| Compound | Symmetry | Case | Method | Remark | Mean atomic volume [A^3/atom] | experiment |
|---|---|---|---|---|---|---|
| Si₂CGe | R3m, no. 160 | - | GFN1-xTB (tight binding) | - | 16.6 | - |
| 4H-SiC | - | - | non-SCC DFTB (tight binding) | - | 10.5 | SiC (R3m): volume = 10.35 Å³/atom (diffraction) |
| rock-salt CaS | Fm3̄m, no. 225 | - | PBE+D2 | - | 22.9 | volume = 23.03 Å³/atom (diffraction) |
| AlC₂N | Pmm2, no. 25 | - | PET-OMat-S (machine-learned potential) | - | 8.4 | - |
| Cu | Fm-3m | - | revPBE | - | 12.2 | volume = 11.58 Å³/atom (diffraction) |
| WAl | Cmmm, no. 65 | - | PBEsol | - | 15.1 | - |
| AgInSTe | I2₁2₁2₁, no. 24 | ε_[010] = -2.25%, uniaxial | PBEsol | - | 28.0 | - |
| Li₂Fe₃TeO₈ | P6₃mc, no. 186 | +1.5% (0001) biaxial strain | PBE | - | 11.1 | - |
| Na₅PF₂ | P4/mmm, no. 123 | at 3 gigapascals | r²SCAN+D3(BJ) | - | 17.3 | - |
| AgCu₂I₃ | I4̄m2, no. 119 | - | PBEsol | - | 28.3 | - |
| Sc₂O₃ | C2/m, no. 12 | ε_[001] = -2.4%, uniaxial | PBEsol | - | 11.8 | unstrained Sc2O3 (Ia-3): volume = 11.92 Å³/atom (diffraction) |
| GaAlSe3 | Cm | - | PBE | - | 23.2 | - |
| Li₂HgSi₂O₆ | R3̄, no. 148 | - | MACE-MPA-0 (machine-learned potential) | - | 14.3 | - |
| HfSnS₄ | P2₁/m, no. 11 | - | r2SCAN | - | 21.3 | - |
| Sn₂Si₄C₅Ge | P3m1, no. 156 | - | rev-vdW-DF2 | - | 14.0 | - |
| GeSi₅N₈ | Pm, no. 6 | - | PBE | - | 10.9 | - |
| Hf3Zr | Pmm2 | -2.4% biaxial strain in the (010) plane | PBEsol | - | 21.2 | - |
| VN | P4/nmm, no. 129 | at 2 gigapascals | GFN1-xTB (tight binding) | doubtful | 8.2 | VN (Fm-3m) at ambient pressure: volume = 8.77 Å³/atom (diffraction) |
| Ni₅AuSn₂ | Amm2, no. 38 | - | PBEsol | - | 13.4 | - |
| tetragonal PbTiO₃ | - | - | PBEsol | doubtful: it relaxed to a cell whose proportions differ from the given one's by over 8% | 12.7 | volume = 12.68 Å³/atom (298 K, diffraction) |
| Ge₃Si₅ | Cmm2, no. 35 | ε_[010] = -1.6%, uniaxial | PBEsol | - | 20.9 | - |
| SnGe | P63mc | -1.2% biaxial strain in the (11-20) plane | PET-OMAD-S (machine-learned potential) | - | 28.1 | - |
| TiTaO₄ | P4̄m2, no. 115 | at 16 gigapascals | RPBE | - | 9.9 | - |
| Cu₇In₃ | C2, no. 5 | ε_[010] = -2%, uniaxial | PBE | - | 14.9 | unstrained Cu7In3 (P-1): volume = 14.67 Å³/atom (diffraction) |